{"formula": "Ca3Mo2O7", "sg": "Cmc21", "xc": "DFT (r2SCAN)", "energy of formation [eV per atom]": -2.7}
{"formula": "Hf2AlC MAX phase", "sg": "P63/mmc", "xc": "DFT (r2SCAN)", "elongation of the equilibrium shape": 1.1, "flatness of the equilibrium shape": 1, "share of the equilibrium shape on its main form of face [%]": 41, "mean surface energy of the equilibrium shape [J/m²]": 2.08, "formation energy of a 5 nm particle [eV per atom]": -0.492, "sphericity of the equilibrium shape": 0.93}
{"formula": "Ta2Nb3C4", "sg": "C2/m", "case": "dilute Cu solute", "xc": "DFT (r2SCAN)", "heat of solution of Cu [eV]": 2.45, "heat of solution of Cu at saturation [eV]": 2.45, "change of volume by one atom of Cu [Å³]": 8.2, "excess of the heat at saturation over that from the element [eV]": 0.00}
{"formula": "AlSnO(BO3)", "sg": "Pnma", "xc": "derived from a search for surface states (r2SCAN)", "remark": "may differ on a face or cut of like energy", "share of the crystal's semilocal gap that the face keeps [%]": 100}
{"formula": "nickel(III) oxide", "sg": "R-3c", "xc": "DFT (r2SCAN)", "elongation of the equilibrium shape": 1.07, "flatness of the equilibrium shape": 1, "mean surface energy of the equilibrium shape [J/m²]": 1.203, "formation energy of a 5 nm particle [eV per atom]": -0.977}
{"formula": "YZr4N5", "sg": "I4/m", "xc": "DFT (r2SCAN)", "density [g/cm³]": 6.97, "energy above competing phases [meV/atom]": 30, "cohesive energy [eV/atom]": 7.01, "states at Fermi level [per eV per atom]": 0.31}
{"formula": "Ba3In4O9", "sg": "R32", "xc": "DFT (r2SCAN)", "shear modulus [GPa]": 48, "Young's modulus [GPa]": 127}
{"formula": "Mg5ZnO6", "sg": "C2/m", "xc": "hybrid DFT (HSE06)", "remark": "or more", "least vertical distance from the electrons' band to the next, near its edge, in HSE06 [eV]": 3}
{"formula": "Y12Ni6Sn(110) surface", "sg": "Im-3", "xc": "DFT (r2SCAN)", "remark": "on (110), C next to Y, H to Ni and Y", "barrier to splitting gaseous CH4 in r2SCAN [eV]": 0.59, "barrier to splitting adsorbed CH4 in r2SCAN [eV]": 0.79, "transition-state energy for splitting CH4 in r2SCAN [eV]": 0.59, "energy of CH4's fragments side by side in r2SCAN [eV]": -1.25}
{"formula": "strontium zinc niobate(10-10) surface", "sg": "P-3m1", "xc": "DFT (r2SCAN)", "surface energy [J/m²]": 1.0}
{"formula": "Th2Se5", "sg": "Pbcn", "case": "substitutional Ta impurity at the Th site", "xc": "the study of a defect (r2SCAN, against HSE06's band edges)", "defect's formation energy in mid-gap, under the growth that favours it [eV]": 2.79}
{"formula": "CuC2H4SI", "sg": "P4/n", "xc": "r2SCAN+rVV10", "bulk modulus [GPa]": 15}
{"formula": "Mg4Ti5GeO16", "sg": "Cm", "xc": "r2SCANh", "calculated least direct gap [eV]": 3.99, "calculated band gap with spin-orbit coupling [eV]": 3.86, "density [g/cm³]": 3.97, "energy above competing phases [meV/atom]": 66}
{"formula": "Li2ZnW2O8", "sg": "P-1", "case": "neutral O vacancy, O-rich", "xc": "r2SCAN+U", "defect formation energy [eV]": 5.4}
{"formula": "Hf4NiGe4(031) surface", "sg": "Pnma", "case": "spin-restricted", "xc": "DFT (PBEsol)", "work function [eV]": 4.2}
{"formula": "LuCuO2", "sg": "R-3m", "case": "(01-18) surface", "xc": "DFT (r2SCAN)", "adsorption energy of whole H2 in r2SCAN [eV]": -0.48}
{"formula": "Fe4Ti2O9", "sg": "P1", "xc": "r2SCAN+U", "shear modulus [GPa]": 63, "Young's modulus [GPa]": 170}
{"formula": "Ba3MgO(310) surface", "sg": "Pm-3m", "xc": "r2SCAN+rVV10", "surface energy [J/m²]": 0.5}
{"formula": "HfTa2C2", "sg": "Immm", "case": "neutral C vacancy", "xc": "r2SCAN with the RPA's correction", "energy of a vacancy of the most electronegative element with the RPA's correction [eV]": 2.66}
{"formula": "Ba2CaMoO6", "sg": "Fm-3m", "lab value": "volume = 14.71 Å³/atom (diffraction)", "xc": "r2SCAN+rVV10", "volume [Å³ per atom]": 15}
{"formula": "Ca4PdO6", "sg": "R-3c", "xc": "DFT (r2SCAN)", "shear modulus [GPa]": 61, "Young's modulus [GPa]": 156}
{"formula": "Mg4NiRh(10-10) surface", "sg": "P6222", "case": "spin-restricted", "xc": "r2SCAN+rVV10", "surface energy [J/m²]": 1.4}
{"formula": "mercury(II) thiocyanate", "sg": "C2/m", "xc": "optB86b-vdW", "calculated excess of a free layer's least direct gap over its band gap [eV]": 0.07, "depth of a free layer's highest filled level below the vacuum's [eV]": 6.09, "step in the vacuum level across a free layer [eV]": 0.00, "calculated excess of a free layer's band gap over the crystal's [eV]": 0.31, "net moment of a free layer [μB per nm²]": 0}
{"formula": "Hf3Se5", "sg": "P31m", "xc": "r2SCAN+D4", "remark": "the magnetic order is undecided", "net moment [μB per atom]": 0.1}
{"formula": "silver metagermanate", "sg": "P212121", "xc": "an optimally tuned hybrid (PBE-based)", "tuned share of exact exchange at short range [%]": 39.1, "spread of the Wannier function that it's tuned on [Å²]": 0.72}
{"formula": "Mg7Al22O40", "sg": "Cm", "xc": "DFT (r2SCAN)", "calculated band gap [eV]": 4.6}
{"formula": "Ta5W4", "sg": "I4/mmm", "xc": "DFT (r2SCAN)", "elongation of the equilibrium shape": 1.01, "flatness of the equilibrium shape": 1, "share of the equilibrium shape on its main form of face [%]": 44, "mean surface energy of the equilibrium shape [J/m²]": 3.07, "formation energy of a 5 nm particle [eV per atom]": 0.322, "sphericity of the equilibrium shape": 0.95}
{"formula": "Ca2AlTiSi2O9F", "sg": "P1", "xc": "r2SCAN (on a learned potential's structures, which DFT didn't relax again where its forces were small, with any size correction from that potential's own relaxations)", "migration barrier for interstitial H in all three directions [eV]": 0.717}
{"formula": "Ag2HgSnTe4", "sg": "I-4", "case": "neutral Ag vacancy, Ag-rich", "xc": "r2SCAN+rVV10", "defect formation energy [eV]": 0.2}
{"formula": "Sc3SbTe3", "sg": "I4132", "xc": "r2SCAN+rVV10", "volume [Å³ per atom]": 29}
{"formula": "Sr2Mg12Pt7", "sg": "P-6", "xc": "DFT (r2SCAN)", "net moment [μB per atom]": 0.0}
{"formula": "iridium diboride(110) surface", "sg": "Pmmn", "xc": "the study of adsorption in BEEF-vdW (on RPBE's structures)", "spread of the adsorption energy of H over BEEF-vdW's ensemble [eV]": 0.05, "spread of the adsorption energy of CO over BEEF-vdW's ensemble [eV]": 0.22, "spread of the adsorption energy of H less that of CO over BEEF-vdW's ensemble [eV]": 0.18}